Li$_{2}$NbBiO$_{6}$ [R-3], +2.4% biaxial strain in the (0001) plane, other dimensions held / HSE06@PBE / calculated direct gap E$_{g}$,dir 3.000 eV
hafnium germanate [P-4m2] / r²SCAN / calculated direct gap E$_{g}$,dir 1.784 eV
stishovite (silica) [P4$_{2}$/mnm], at 6 GPa / HSE06@PBE / calculated direct gap E$_{g}$,dir 7.871 eV [lab value: SiO2 (P42/mnm) at ambient pressure: optical gap 8.75 eV (single crystal, 290 K, optical absorption threshold)]
GaB$_{2}$N$_{2}$P [P3m1], at 8 GPa / GLLB-SC / calculated direct gap E$_{g}$,dir 1.188 eV
InTe, sheet / PBE0@PBE / calculated direct gap E$_{g}$,dir 2.588 eV
wurtzite aluminum antimonide [P6$_{3}$mc], +2.25% shear strain between [11-20] and [0001] / PBE / calculated direct gap E$_{g}$,dir 0.997 eV [lab value: unstrained AlSb (F-43m): smallest direct gap 2.3 eV]
Pb4S3Se [R-3m], -0.8% uniaxial strain along [0001] / PBE0 / calculated direct gap E$_{g}$,dir 1.450 eV
GeSi$_{2}$ [C2/m] / GW (G₀W₀@PBE) / calculated direct gap E$_{g}$,dir 1.557 eV